According to PET-OMat-S (machine-learned potential), CoAuIn2 [Cmmm] (+1% biaxial strain in the (100) plane) has a volume of 21 Å³/atom.

According to PBEsol, fct PtCo has a density of 16.33 g/cm³, a mean distance to the nearest neighbour of 2.622 Å, a lattice constant a of 2.657 Å, a lattice constant c of 3.658 Å and a shortest distance from Pt to another atom of 2.622 Å. Experimentally, PtCo (P4/mmm) has a = 2.691, c = 3.684 Å (diffraction). Experimentally, PtCo (phase not stated) has a density of 15.74 g/cm³ (annealed, partially ordered).

According to PBEsol, sinoite (disilicon dinitride oxide) (under biaxial strain of -3.6% in the (010) plane) has a longest distance from O to its first shell of neighbours of 1.622 Å and a strain normal to the (010) plane of 1.418 %.

At the r2SCAN level, Fe6TeSe5 [R3, no. 146] (at 2 GPa) shows a theoretical band gap of 0.7 eV.

At the PBEsol level, Cd5ZnO6 (cadmium zinc oxide) [P-3m1, no. 164] shows a volume of 12 Å³/atom.

At the PBE level, manganese selenide (MnSe) [I-4m2, no. 119] (under biaxial strain of +2% in the (110) plane) shows a theoretical band gap of 1.3 eV. In experiments on unstrained MnSe (NaCl type, Fm-3m), the band gap is 2.5 eV.

According to r2SCAN, TiZr2NbSi4 (titanium zirconium niobium silicide) [Pmmm, no. 47] has a density of states within about 0.2 eV of the Fermi level of 0.494 states/eV per atom.

According to PBE, InGaSb2 (indium gallium antimonide) [P3m1, no. 156] has a lowest optical phonon at the zone centre (negative if imaginary) of 33.45 cm⁻¹.

At the PBE level, Pb4SnSe5 [I4/mmm] shows a formation energy of -0.5 eV/atom.

According to r2SCAN, GaIn3PAs3 [Pmm2, no. 25] (remark: doubtful: it includes the strain energy of another functional's geometry) has a formation energy of -0.4 eV/atom.

At the LDA level, CoAg intermetallic [P-3m1, no. 164] shows a density of states within about 0.2 eV of the Fermi level of 0.646 states/eV per atom, a mean Fermi velocity of 4.390 10⁵ m/s, a spin polarisation near the Fermi level of -51.73 % and a largest spin moment on one atom of 1.665 μB.

According to PBE, BaCaVO4 (barium calcium vanadium oxide) [I4mm, no. 107] (in the SrCaVO4 lattice) has a magnetic moment of 0.1 μB/atom.

According to PBE, NbSiO4 [I-4m2, no. 119] has a density of states within about 0.2 eV of the Fermi level of 0.554 states/eV per atom.

At the PBEsol level, Ag2CuSn [Pmn21] (+4.5% shear strain between [001] and [100]) shows a mean distance to the nearest neighbour of 2.779 Å, a shortest distance from Sn to its first shell of neighbours of 2.769 Å and a longest distance from Sn to its first shell of neighbours of 2.971 Å.

At the GLLB-SC level, Be2CaCS [P3m1, no. 156] (+3.6% (0001) biaxial strain, out-of-plane dimension fixed) shows a theoretical band gap of 2.7 eV.

According to PBE, AgAu4Sb (silver gold antimonide) [P-6m2, no. 187] has a volume of 19 Å³/atom.

At the PBEsol level, W3Mo2 [C2/m] (+2% biaxial strain in the (010) plane, other dimensions held) shows a density of states within about 0.2 eV of the Fermi level of 0.537 states/eV per atom.

According to r2SCAN, α-CrSr2O4 [I4/mmm, no. 139] has a density of states within about 0.2 eV of the Fermi level of 0.425 states/eV per atom, a spin polarisation near the Fermi level of 100 % and a largest spin moment on one atom of 2.009 μB.

According to PBE, GaAlN2 (gallium aluminum nitride) [Cm, no. 8] has a volume of 11 Å³/atom.

At the HSE03 level, an ultrathin sheet of GST124 (GeSb2Te4) shows a theoretical band gap of 0.5 eV.

According to r2SCANh, chromium germanium telluride (CrGeTe3) [R-3, no. 148] has a largest spin moment on one atom of 3.396 μB. Measurements on it find an ordered moment of 3 μB (layered van der Waals crystal, ferromagnetic, single crystal, for Cr, 10 K, magnetization).

At the GFN1-xTB (tight binding) level, TiMo2SnS8 [C2/m] (+1.6% biaxial strain in the (001) plane) shows a theoretical band gap of 0.0 eV.

At the PBEsol level, hcp Au [P63/mmc] shows a density of states within about 0.2 eV of the Fermi level of 0.307 states/eV per atom and a mean Fermi velocity of 12.74 10⁵ m/s.

At the PBE level, MnFe4Co3 intermetallic [Cmm2, no. 35] (under biaxial strain of -1.5% in the (001) plane) (remark: doubtful) shows an energy relative to the unstrained cell of 6.180 meV/atom.

At the PET-OMAD-S (machine-learned potential) level, Al3PAs2 [P3m1] shows a shear modulus (Hill average) of 37.54 GPa, a Young's modulus (Hill average) of 96.00 GPa, an elastic constant C11 of 130.4 GPa, an elastic constant C12 of 47.32 GPa, an elastic constant C13 of 39.19 GPa and an elastic constant C33 of 138.6 GPa.

At the PBE level, MnPtNi intermetallic [P3m1, no. 156] (remark: not the ground state; doubtful: it includes the strain energy of another functional's geometry) shows a formation energy of 0.0 eV/atom.

At the PBEsol level, Ba3HfZr2O9 (barium hafnium zirconium oxide) [Cmmm, no. 65] (under biaxial strain of -1.5% in the (001) plane) shows an electron effective mass of 0.46 m_e.

According to PET-MAD-S 1.6+D3(BJ) (machine-learned potential), Sn3Si3N8 [P-6, no. 174] has a formation energy of -0.5 eV/atom.

At the PET-MAD-S 1.6 (machine-learned potential) level, NbVSi2 [Immm] shows a volume of 14 Å³/atom.

At the PET-OMat-S (machine-learned potential) level, germanium carbide (GeC) [R-3m, no. 166] (in the SiC lattice) (remark: without LO-TO splitting) shows a highest zone-center phonon of 1038 cm-1.

At the PBE level, HfW intermetallic [R-3m, no. 166] (remark: doubtful: it includes the strain energy of another functional's geometry) shows an energy relative to the P4/mmm structure of 84.17 meV/atom.

According to PET-OMat-S (machine-learned potential), PbSi5C5Sn [Cm, no. 8] (remark: without LO-TO splitting) has a highest zone-center phonon of 737 cm-1.